DFT results

We ran LDA on Co2FeAl (space group No. 65) (remark: doubtful: it includes the strain energy of another functional's geometry) and found that its relative energy E_rel (reference: Cmcm structure) is 13.99 meV/atom.
We ran rVV10 on cristobalite-type germanium oxide (space group No. 92) and found that its computed VBM–CBM gap is 2.90 eV. Experimentally, GeO2 (rutile, P42/mnm) has a band gap of 4.68 eV (10 K, optical absorption).
We ran PBE on CaSrSn2O6 (space group No. 123) and found that its single-crystal elastic constant C33 is 283.1 GPa, its single-crystal elastic constant C44 is 70.57 GPa, its Poisson's ratio νH in the Hill approximation is 0.259, its longitudinal wave speed cL in a polycrystal is 6.758 km/s, its transverse acoustic velocity vT in polycrystalline form is 3.853 km/s and its Debye temperature from elastic constants is 533.2 K.
We ran PBE on Ga5As3Sb2 (space group No. 160) and found that its unit-cell edge length a is 4.204 angstrom, its c-axis lattice parameter is 51.47 angstrom, its ρ is 5.167 g/cm^3, its mean nearest-neighbour distance is 2.528 angstrom, its smallest first-neighbour distance of arsenic is 2.485 angstrom and its maximum distance from As to its first-shell neighbors is 2.549 angstrom.
When gallium-I (uniaxially strained by -1% along [010]) is calculated with PET-OMat-S (machine-learned potential) (remark: without LO-TO splitting), the highest-frequency Γ mode without LO–TO splitting is 223 cm-1. When unstrained Ga (Cmce) is measured, the highest zone-centre phonon is 246 cm⁻¹ (Raman scattering).
We ran GLLB-SC on α-Ga2O3 (space group R-3c) (+2% uniaxial strain along [0001]) and found that its hole effective mass (harmonic mean over directions) is 1.438 m_0.
When a sheet of ZrTiSn2S8 (+3% biaxial strain in its plane) is calculated with PBE (remark: doubtful), the hole effective mass (harmonic mean over directions) is 1.945 m_0.
When ZnCdV2O7 (space group No. 5) (C2-ordered, unlike-pair fraction 100%) is calculated with PBEsol, the unit-cell edge length a is 6.769 angstrom, the b-axis lattice constant is 8.718 angstrom, the c-axis lattice parameter is 4.952 angstrom, the ρ is 4.567 g/cm^3 and the mean nearest-neighbour distance is 1.786 angstrom.
We ran MACE-MPA-0 (machine-learned potential) on Fe7Ni (space group Cmmm) (remark: without LO-TO splitting) and found that its highest-frequency Γ mode without LO–TO splitting is 254 cm-1.
We ran WC on SnSi3O8 (space group Immm) and found that its hole effective mass (harmonic mean over directions) is 1.358 m_0.
When C7Sn (space group No. 8) is calculated with r2SCAN, the density of states N(E) averaged over approximately EF ± 0.2 eV is 0.205 states/eV per atom.
We ran PBEsol on Pb3CGe2 (space group No. 156) and found that its cell volume per atom is 27.2 Å3/atom.